When In4Se3S (P3m1) (+1% uniaxial strain parallel to [1-100]) is calculated with HSE06@PBE, the calculated bandgap is 0.95 eV. When MnFeP (Pnma) is measured, the ordered moment is 2.6 μB (for Mn). When MnFeP (P4/nmm) is calculated with DFT-PBEsol, the DOS within ~0.4 eV of EF is 0.790 states/eV per atom and the maximum atom-resolved spin moment is 2.419 μB. We ran HSE06@PBE on SnSi3O8 (P2/m) and found that its calculated bandgap is 4.65 eV. We ran PBE+U on Co2NiAs2O8 (P21/c) and found that its V/N is 12.2 Å^3/atom. We ran PBE0 on Sr2TiSnO6 (P4/mmm) and found that its calculated bandgap is 4.11 eV. We ran DFT-r2SCAN on Nb2CN (Pmm2) (-2% equibiaxial strain in (100)) and found that its V/N is 10.8 Å^3/atom. When Mg3CdO4 (Pm-3m) (pressurized to 3 GPa) is calculated with DFT-PBEsol, the V/N is 10.4 Å^3/atom. When Si2GeC (P1) is calculated with DFT-r2SCAN, the distance from C to its farthest first-shell neighbor is 2.151 Å. We ran DFT-PBEsol on ferroelectric LiNbO3 (R3c) (+1.6% uniaxial strain along [0001]) and found that its strain-induced change in total energy is 1.506 meV per atom and its uniaxial stress (tension positive) is 3.147 GPa. When HoNiSi4 (I4/mcm) is calculated with DFT-PBE, the a is 5.562 Å and the c lattice constant is 12.88 Å. Experiment gives NbCl5 (C2/m) a formation enthalpy of -797.1 kJ/mol (298 K). We ran r2SCAN+D3(BJ)-ATM on niobium(V) chloride (NbCl5) (I4/m) and found that its formation enthalpy is -1.45 eV atom⁻¹. Experimentally, unstrained HgSe (F-43m) has a volume of 28.07 Å³/atom (diffraction). When cinnabar-type mercuric selenide (P3_221) (+0.75% equibiaxial strain in (0001)) is calculated with PET-MAD-S 1.6+D3(BJ) (machine-learned potential), the V/N is 27.0 Å^3/atom. We ran DFT-r2SCAN on tetragonal PbTiO3 (P4mm) and found that its hole effective mass mh* harmonically averaged over directions is 0.505 m0. We ran HSEsol on La2ScInO6 (P2_1/c) (-1.2% equibiaxial strain in (001)) and found that its calculated lowest direct band-gap energy E_dir is 6.182 eV. When V5Ag7O12 (C2) is calculated with PBE+U, the magnetic moment is 0.33 μB per atom. When NiAg (R-3m) is calculated with DFT-PBEsol, the lowest zone-center optical phonon frequency (negative if imaginary) is 113.6 cm^-1. We ran SevenNet-0 (machine-learned potential) on a two-dimensional (2D) nanosheet of MnFeSSe (-1.2% in-plane uniaxial strain perpendicular to the shortest lattice vector) and found that its strain-induced change in total energy is 0.409 meV per atom and its 2D uniaxial stress σ (positive in tension) is -0.382 N/m. When CsTlNb2O7 (P4/mmm) is calculated with MACE-MPA-0 (machine-learned potential), the lowest zone-center optical phonon frequency (negative if imaginary) is -131.3 cm^-1. When HfSiC2 (P3m1) is calculated with rev-vdW-DF2, the conduction-band effective mass is 0.58 m0. When Ge3Si (Cm) (strained +6.75% in shear between [001] and [010]) is calculated with DFT-PBE, the strain-induced change in total energy is 19.64 meV per atom and the τ is 4.063 GPa. When MgZn2O3 (Imm2) is calculated with PBE+D3, the hole effective mass mh* harmonically averaged over directions is 0.659 m0. We ran DFT-PBEsol on Cu3In2AlO6 (C2/m) and found that its incompressibility is 146 GPa. We ran revPBE on SnGeSi4 (P3m1) (under uniaxial strain of +1.5% in the [1-100] direction, other dimensions fixed) (remark: doubtful: the gap is so narrow that the bands may be crossed or inverted) and found that its calculated lowest direct band-gap energy E_dir is 0.157 eV. We ran PBE+SOC on NaCuTe (P4/nmm) (remark: without LO-TO splitting) and found that its ω_max(Γ) is 157 cm^-1. When RuPb2SbO6 (P4/mmm) (pressurized to 4 GPa) is calculated with DFT-r2SCAN, the DOS within ~0.2 eV of EF is 0.227 states/eV per atom. We ran DFT-PBE on SnSi4C5 (R3m) ((0001)-plane biaxial strain: +1%, cell clamped out of plane) and found that its calculated bandgap is 1.18 eV. When InBAl2N4 (P-42m) is calculated with DFT-PBE, the V/N is 10.5 Å^3/atom. In experiments on La2O3 (P-3m1), the band gap is 6.0 eV. When hexagonal lanthanum(III) oxide (P-3m1) is calculated with HSE06@PBE, the calculated bandgap is 5.69 eV. When PbSiC2 (P3m1) is calculated with PET-MAD-S 1.6 (machine-learned potential), the V/N is 14.2 Å^3/atom. As measured, unstrained CsPbCl3 (Pm-3m) has a volume of 35.22 Å³/atom (diffraction). When cubic CsPbCl3 (Pm-3m) (+1.6% biaxial strain in the (111) plane) is calculated with DFT-PBEsol, the V/N is 35.7 Å^3/atom. We ran PET-OMat-S (machine-learned potential) on ScBi2FeO6 (R3) (remark: not the ground state) and found that its lowest zone-center optical phonon frequency (negative if imaginary) is 81.74 cm^-1. We ran DFT-PBEsol on Mg2LiSc3In2 (P-4m2) and found that its DOS(EF) is 0.809 states/eV per atom.